First-principles data

At the PET-OMat-S (machine-learned potential) level, tetragonal V3C2F (space group P-4m2) shows a lowest optical phonon frequency at Γ (imaginary shown as negative) of 108.1 1/cm. At the DFT (PBE) level, tetragonal ordered Mg0.5Cd0.25Zn0.25O (space group P4mm) shows a lowest optical phonon frequency at Γ (imaginary shown as negative) of 85.70 1/cm, a one-third of the trace of the high-frequency dielectric tensor of 4.649 and a long-wavelength index of refraction (isotropic average) of 2.156. At the PET-OMAD-S (machine-learned potential) level, cubic Ta3Mg (space group Pm-3n) shows a lowest optical phonon frequency at Γ (imaginary shown as negative) of 78.05 1/cm. At the DFT (PBE) level, trigonal YGaP2 (space group P3m1) shows a lowest optical phonon frequency at Γ (imaginary shown as negative) of 46.83 1/cm. At the SevenNet-l3i5 (machine-learned potential) level, rhombohedral CuInO2 (space group R3m) shows a lowest optical phonon frequency at Γ (imaginary shown as negative) of 49.69 1/cm. At the MACE-MPA-0 (machine-learned potential) level, tetragonal RuNiGeSi (space group P4mm) shows a lowest optical phonon frequency at Γ (imaginary shown as negative) of 84.56 1/cm. According to PET-OMat-S (machine-learned potential), rhombohedral MoSn3S8 (space group R-3m) (remark: not the ground state) has a lowest optical phonon frequency at Γ (imaginary shown as negative) of 49.90 1/cm. According to DFT (PBE), hexagonal CoFe (space group P-6m2) (under biaxial strain of -1% in the (0001) plane) has a lowest optical phonon frequency at Γ (imaginary shown as negative) of 40.96 1/cm. According to MACE-MPA-0 (machine-learned potential), orthorhombic YScAlN3 (space group Imm2) has a lowest optical phonon frequency at Γ (imaginary shown as negative) of -262.3 1/cm. At the MACE-MPA-0 (machine-learned potential) level, CdBe3SeTe3 (space group Pmm2) shows a lowest optical phonon frequency at Γ (imaginary shown as negative) of 54.96 1/cm. At the DFT (PBE) level, orthorhombic ordered W0.5Mo0.5 (space group Cmmm) (under biaxial strain of -1% in the (100) plane) shows a lowest optical phonon frequency at Γ (imaginary shown as negative) of 141.7 1/cm. According to r²SCAN+D3(BJ), trigonal Be2BiI (space group P3m1) has a lowest optical phonon frequency at Γ (imaginary shown as negative) of 34.69 1/cm. According to MACE-MPA-0+D3(BJ) (machine-learned potential), monoclinic ordered CuIn0.75Ga0.25O2 (space group C2/m) has a lowest optical phonon frequency at Γ (imaginary shown as negative) of 57.42 1/cm. According to PET-OMat-S (machine-learned potential), W2CrO9 (space group P4/mmm) has a lowest optical phonon frequency at Γ (imaginary shown as negative) of -235.2 1/cm. According to SevenNet-0 (machine-learned potential), AuCuSn2 (space group Imm2) has a lowest optical phonon frequency at Γ (imaginary shown as negative) of 19.67 1/cm. At the DFT (PBEsol) level, zinc-blende ZnS (under biaxial strain of -0.5% in the (001) plane) shows a lowest optical phonon frequency at Γ (imaginary shown as negative) of 283.2 1/cm. According to PET-OMat-S (machine-learned potential), L12 Ni3Si (under biaxial strain of +2% in the (001) plane) has a lowest optical phonon frequency at Γ (imaginary shown as negative) of 172.5 1/cm. According to GFN1-xTB (tight binding), a sheet of Mo3S4Se2 (-1% biaxial strain in its plane) has a lowest optical phonon frequency at Γ (imaginary shown as negative) of 90.64 1/cm. According to DFT (PBEsol), wurtzite BeSe (space group P63mc) (+3% biaxial strain in the (0001) plane, other dimensions held) has a lowest optical phonon frequency at Γ (imaginary shown as negative) of 95.84 1/cm and a one-third of the trace of the high-frequency dielectric tensor of 6.047. Measurements on unstrained BeSe (F-43m) find an electronic permittivity of 6.1. At the PET-OMAD-S+D3(BJ) (machine-learned potential) level, In3GaTe2Se2 (space group P3m1) shows a lowest optical phonon frequency at Γ (imaginary shown as negative) of 20.16 1/cm. At the PET-OMat-S+D3(BJ) (machine-learned potential) level, hexagonal ordered InSe0.5S0.5 (space group P-6m2) shows a lowest optical phonon frequency at Γ (imaginary shown as negative) of 18.74 1/cm. According to DFT (PBE), rhombohedral ScGaAl2O6 (space group R3) (biaxially strained by +4.5% in the (0001) plane, cell otherwise fixed) has a lowest optical phonon frequency at Γ (imaginary shown as negative) of 142.8 1/cm. According to DFT (PBEsol), hexagonal MnBi (space group P6_3/mmc) has a lowest optical phonon frequency at Γ (imaginary shown as negative) of 90.85 1/cm. At the r2SCAN meta-GGA level, cubic VCoSi (space group F-43m) (under biaxial strain of +2% in the (001) plane) shows a lowest optical phonon frequency at Γ (imaginary shown as negative) of 283.4 1/cm.